Computed values

| compound | symmetry | case | experiment | method | result |
|---|---|---|---|---|---|
| NaMnCrF6 | P321 | - | - | r2SCAN+U | shear modulus 22 GPa; Young's modulus 59 GPa |
| MgZr4N5 | I4/m | (001) surface | - | r²SCAN | surface energy 1.6 J/m2 |
| K2Hg6Sn | P-3m1, trigonal | - | - | r²SCAN | computed band gap 0.0 eV |
| Y2O2(O2) | C2/m | compare: mixture | Y2O2(O2) (P21/c): volume = 17.16 Å³/atom (diffraction) | PBEsol | volume in PBEsol 12.63 Å³ per atom; formation energy in PBEsol -3.063 eV per atom |